Computed values

* V (Im-3m): r²SCAN volume 13.5 Å³/atom; vs experiment: volume = 13.85 Å³/atom (diffraction)
* Mo: PBE volume 15.8 Å³/atom; vs experiment: volume = 15.57 Å³/atom (diffraction)
* Mg2CdSn5Se8 (Pm), +1.6% biaxial strain in the (001) plane: r²SCAN computed band gap 0.98 eV
* NiCo2Fe3 (P4/mmm), uniaxial strain ε = +3% along [001]: PW91 (remark: doubtful: the average over energy may be far from the value at the Fermi level itself, and can even change the other way) density of states within about 0.2 eV of the Fermi level 1.042 states/eV per atom, spin polarisation near the Fermi level -72.91 %